DFT results

Within GGA-PBEsol, Cd2HgZnSe3S [Pmm2] is found to have a V/N of 25.8 A^3/atom.
MgZnY4Sc2N2 [I4/mmm] was studied in HSE, where its V/N equals 20.8 A^3/atom.
VIr2Rh [P4/mmm] (+2% biaxial strain in the (110) plane) was studied in PET-OMAD-S (machine-learned potential), where its V/N equals 13.9 A^3/atom.
Within HISS, BaSrCuSb2 [Cmc21] is found to have a V/N of 33.2 A^3/atom.
Within LDA, CdIn4P4Se [R3m] is found to have a V/N of 25.4 A^3/atom.
Within PET-OMat-S (machine-learned potential), Au4BC [P4/mmm] is found to have a V/N of 15.4 A^3/atom.
Within HSE, ZrZn2Ge [P4/mmm] is found to have a V/N of 16.5 A^3/atom.
Within GGA-PBEsol, CsLiCdO2 [P3m1] is found to have a V/N of 16.5 A^3/atom.
Within r²SCAN, ordered Sn0.25Si0.75 [Cm] (+1.5% biaxial strain in the (001) plane) is found to have a V/N of 23.9 A^3/atom.
Within HSE, Sc2TaNbSe8 [C2] is found to have a V/N of 23.0 A^3/atom.
Within PBEsol0, BaZrPb2O6 [P4mm] is found to have a V/N of 14.6 A^3/atom.
Within r²SCAN, FeB-type TiSi [Pnma] (+1% biaxial strain in the (001) plane) is found to have a V/N of 15.0 A^3/atom.
SrCdIn [Imm2] was studied in r2SCAN+SOC, where its V/N equals 29.2 A^3/atom.
Within r2SCAN+SOC, HfSnO4 [C2/c] (-0.75% biaxial strain in the (100) plane) is found to have a V/N of 11.2 A^3/atom.
ScZrN [P-6m2] (-1.5% biaxial strain in the (11-20) plane) was studied in r²SCAN, where its V/N equals 15.6 A^3/atom.
Within GGA-PBEsol, KPt2P2 [I4/mmm] is found to have a V/N of 21.2 A^3/atom.
Within CHGNet 0.3.0 (machine-learned potential), NbPt3 [Pm-3m] (-0.5% biaxial strain in the (001) plane) is found to have a V/N of 16.0 A^3/atom. Experiment gives unstrained NbPt3 (P21/m) a volume of 15.35 Å³/atom (diffraction).
Al2B3N5 [I-4m2] was studied in HSE, where its V/N equals 7.5 A^3/atom.
Within r²SCAN, KAuTe2 [P4/mbm] is found to have a V/N of 34.1 A^3/atom.
Sc4TiO8 [C2/m] (-0.75% biaxial strain in the (010) plane) was studied in MACE-MPA-0 (machine-learned potential), where its V/N equals 12.5 A^3/atom.
SrSn2SbAs [C2/m] was studied in GGA-PBEsol, where its V/N equals 29.4 A^3/atom.
Within r2SCAN+SOC, YZn2Ga2 [I4/mmm] (at 3 GPa) is found to have a V/N of 17.3 A^3/atom.
Within r2SCAN+SOC, Cu2Ga2STe3 [C2] (-1% biaxial strain in the (001) plane) is found to have a V/N of 24.7 A^3/atom.
HgAg2I4 [I-42m] was studied in PET-MAD-S 1.6 (machine-learned potential), where its V/N equals 38.2 A^3/atom. In the lab, HgAg2I4 (I-4) shows a volume of 36.01 Å³/atom (diffraction).